Computed values

PBEsol run on As1 In4 P3 in No. 160 finished: volume = 26.1 Å³ per atom
PW91 run on Ag3 Pt1 in No. 221, biaxially strained by +1.5% in the (001) plane finished: volume = 17.2 Å³ per atom
GFN1-xTB (tight binding) run on As1 In4 P2 Sb1 in No. 115, biaxially strained by -1.5% in the (001) plane finished: volume = 28.4 Å³ per atom
LDA run on Ge1 O2 Sn1 in No. 129, biaxially strained by +4.5% in the (001) plane finished: volume = 15.6 Å³ per atom
rev-vdW-DF2 run on Ag4 Na1 Sb2 in No. 166, -1.5% [1-100] uniaxial strain finished: volume = 23.1 Å³ per atom
PBE run on Br2 I1 Rb1 Sn1 in No. 123 finished: volume = 43.3 Å³ per atom
MACE-MPA-0 (machine-learned potential) run on Cd1 Mn1 Se2 in No. 166, -0.75% [0001] uniaxial strain finished: volume = 22.1 Å³ per atom
SevenNet-0 (machine-learned potential) run on As3 Bi1 Ga3 In1 in No. 38, at 3 GPa finished: volume = 26.0 Å³ per atom
PBEsol run on BaCd2P2 in P-3m1 finished: volume = 24.7 Å³ per atom
MACE-MPA-0 (machine-learned potential) run on Ba2 O6 Sn1 Ti1 in No. 123, biaxially strained by +2% in the (001) plane finished: volume = 14.2 Å³ per atom
rVV10 run on Co1 H3 Pb1 in No. 63, at 2 GPa finished: volume = 11.2 Å³ per atom
r²SCAN run on wurtzite GaN in P63mc, -1.5% biaxial strain in the (0001) plane finished: volume = 11.4 Å³ per atom [experiment: unstrained GaN (P63mc): volume 11.52 Å³/atom (diffraction)]
PET-OMAD-S (machine-learned potential) run on O6 Si2 Ti1 in No. 5, biaxially strained by +2% in the (100) plane finished: volume = 15.4 Å³ per atom
PET-MAD-S 1.6 (machine-learned potential) run on As1 In2 N1 in No. 115 finished: volume = 21.3 Å³ per atom
PBE run on Ru5 Ta3 W2 in No. 10, biaxially strained by -2% in the (001) plane finished: volume = 15.4 Å³ per atom
PBEsol run on Co1 Ir2 Ru3 in No. 164, +0.75% [0001] uniaxial strain finished: volume = 13.2 Å³ per atom
LDA run on Ge1 Pt2 Si1 Ti2 in No. 115 finished: volume = 16.6 Å³ per atom
rev-vdW-DF2 run on Ge4 S1 Se3 in No. 6, biaxially strained by -2% in the (001) plane finished: volume = 22.1 Å³ per atom
MACE-MPA-0 (machine-learned potential) run on N2 Pb1 Ti1 in No. 166 finished: volume = 13.5 Å³ per atom
PBE run on As1 Ta1 in No. 187, biaxially strained by -1.5% in the (0001) plane finished: volume = 17.3 Å³ per atom
PET-OMAD-S (machine-learned potential) run on rock-salt TiC finished: volume = 9.9 Å³ per atom [experiment: volume 10.13 Å³/atom (diffraction)]
MACE-MPA-0 (machine-learned potential) run on Hf6ZrTaN8 in Fmm2, +2% biaxial strain in the (100) plane finished: volume = 11.9 Å³ per atom
r²SCAN run on ZrSiO4 in P-3m1 finished: volume = 22.4 Å³ per atom [experiment: ZrSiO4 (I41/amd): volume 10.91 Å³/atom (diffraction)]
rev-vdW-DF2 run on C5 Ge1 Si4 in No. 160 finished: volume = 10.8 Å³ per atom
PBE run on Ba1 Hf2 O6 Sr1 in No. 44 (remark: doubtful) finished: volume = 14.3 Å³ per atom
PET-OMat-S (machine-learned potential) run on Pt1 W1 in No. 123, -3% [110] uniaxial strain finished: volume = 15.5 Å³ per atom
PBE+D3(BJ) run on Sn2SSe3 in P-3m1, +2% uniaxial strain along [1-100] finished: volume = 24.9 Å³ per atom
PBEsol run on Ge1 N2 O1 Si1 in No. 4 finished: volume = 13.0 Å³ per atom
PBE run on Ta3Sb in Pm-3n finished: volume = 18.6 Å³ per atom [experiment: volume 18.24 Å³/atom (diffraction)]
PBE run on S3 Se2 Te3 Zn8 in No. 6 finished: volume = 24.4 Å³ per atom
SevenNet-0 (machine-learned potential) run on MgHf2O5 in Cmcm finished: volume = 13.5 Å³ per atom
Stillinger-Weber (force field) run on S2 Se1 Zn3 in No. 8, Imm2 ordered phase finished: volume = 21.0 Å³ per atom